Crystal & Space group & Case & Theory & Atomic volume [A^3/atom] & measured \\
\hline
caesium tungstate (Cs₂WO₄) & No. 62 & without spin polarization & r2SCAN+U & 23.6 & - \\
Re2Os4Ir3Be6 & I4/mmm & - & DFT (r2SCAN) & 11.6 & - \\
silver(I) metaphosphate (AgPO₃) & No. 91 & - & DFT (PBE) & 25.7 & AgPO3 (P21/c): volume = 13.24 Å³/atom (293 K, diffraction) \\
Hf(AsO₄)Cl & No. 2 & - & DFT (r2SCAN) & 15.2 & - \\
MnBO₃ & No. 148 & - & r2SCAN+U+rVV10 & 9.1 & - \\
Rh₂VIn & No. 225 & - & DFT (PBE) & 15.5 & - \\
Cs₄PdTe₂ & No. 166 & - & r2SCAN+rVV10 & 47.8 & - \\
Ca₂BiH & No. 129 & - & r2SCAN+rVV10 & 23.4 & - \\
V₂SiO₄ & No. 70 & - & r2SCAN+U & 10.9 & - \\
Cs₅Co₂O₆Br₂ & No. 6 & - & r2SCAN+U+rVV10 & 27.2 & - \\
AcFeO₃ & No. 62 & - & PBE+U & 13.0 & - \\
PbMgGe2O6 & R-3 & - & r2SCAN+rVV10 & 12.3 & - \\
YGaF₆ & No. 163 & - & DFT (PBE) & 15.2 & - \\
lithium gallium diselenide (LiGaSe₂) & No. 155 & - & DFT (PBE) & 30.1 & LiGaSe2 (Pna21): volume = 22.98 Å³/atom (diffraction) \\
YMgCu₄ & No. 216 & - & DFT (r2SCAN) & 15.3 & - \\
scheelite-type neodymium orthoarsenate & - & - & DFT (r2SCAN) & 12.7 & - \\